Simulation summary

We ran HSE06 on Al₉O₁₄NF₂ (P1̄) and found that its theoretical lowest direct bandgap is 4.87 eV.
When NiMg₄O₅ (R3̄m) is calculated with r2SCAN+U, the bulk modulus B0 is 175 GPa.
We ran r2SCAN on the (103) surface of HgAg₂GeS₄ (I4̄2m) and found that its specific surface energy is 0.37 J m-2.
When SnZnNaAs (P2₁2₁2₁) is calculated with r2SCAN, the total magnetic moment per atom is 0.00 μB per atom.
When B8 BaO is calculated with r2SCAN, the theoretical band gap is 2.73 eV. In experiments on BaO (Fm-3m), the band gap is 4.2 eV (single crystal).
We ran r2SCAN+D4 on Si₆As₈Se₃ (P31m) and found that its hole effective mass in the heaviest direction is 1.40 mₑ, its energy separation between the highest and second-highest valence bands at the VBM k-point is 0.77 eV, its smallest separation ΔE_min to the next band for near-edge hole states is 0.67 eV and its splitting between the spin-up and spin-down valence band maxima is 0.00 eV.
We ran HSE06 on ordered AgIn₀.₅Al₀.₅O₂ (P3̄m1) and found that its average volume per atom is 12.9 Å^3/atom.
When Nb₂Mg₂O₇ (C2/m) is calculated with HSE06, the theoretical band gap is 3.92 eV.
We ran PBEsol on the (0001) surface of ordered Hf₂In₀.₅Ga₀.₅C (P6̄m2) and found that its specific surface energy is 1.82 J m-2.
We ran r2SCAN on PdCuGe (P-62m) and found that its formation energy per atom is -0.20 eV atom⁻¹.
We ran r2SCAN on Hf₃O₃N₂ (Cmcm) and found that its bulk modulus B0 is 194 GPa.
When the (111) surface of MnO₂ (Pbcn) is calculated with r2SCAN, the specific surface energy is 1.43 J m-2.
When In₂PdZnTe₄ (I4̄2m) is calculated with r2SCAN, the total magnetic moment per atom is 0.00 μB per atom.
We ran r2SCAN on CaC2 (I4/mmm) and found that its average volume per atom is 15.9 Å^3/atom. Experimentally, CaC2 (P-1) has a volume of 16.32 Å³/atom (diffraction).
When TiVO3 (Pna21) is calculated with r2SCAN+U, the theoretical lowest direct bandgap is 0.90 eV.
When Ta5CN4 (P-6m2) is calculated with r2SCAN, the Fermi velocity (RMS average) is 4.63 10⁵ m/s, the unscreened plasma frequency along a is 4.04 eV, the b-axis plasma frequency is 4.04 eV and the plasma frequency ωp along c is 0.91 eV.
We ran an optimally tuned hybrid (PBE-based, with a spin-orbit correction) on monoclinic Ga₂S₃ and found that its theoretical energy difference ΔEg between the smallest direct and fundamental band gaps using the optimally tuned (OT) hybrid is 0.00 eV.
When CsIrTaO6 (Imma) (temperature: 300) is calculated with r2SCAN, the four-phonon contribution to the total scattering rate of heat-carrying phonons at 300 K (BTE, r2SCAN) is 14.4 % and the phonon mean free path at 50% cumulative lattice thermal conductivity at 300 K (BTE, r2SCAN) is 16.2 nm.
We ran r2SCAN on Nb₄Cu₂O₁₁ (Cc) and found that its total magnetic moment per atom is 0.00 μB per atom.
When Sr7Zr4Nb4O24 (R3) is calculated with PBEsol, the total magnetic moment per atom is 0.00 μB per atom.
When Ag₂Ba₂LiKPo₃Te₃ (Pmmn) (no spin) is calculated with r2SCAN+rVV10, the mass per unit volume is 6.72 g/cm³, the cohesive energy is 3.40 eV atom⁻¹ and the density of states at the Fermi energy is 0.10 per eV per atom.
When Pd3B (Pnma) is calculated with r2SCAN, the total magnetic moment per atom is 0.00 μB per atom.
We ran r2SCAN on GaP3N6 (P1) and found that its average volume per atom is 11.2 Å^3/atom.
When ZnGaON (Pmc21) is calculated with r2SCAN, the total magnetic moment per atom is 0.00 μB per atom.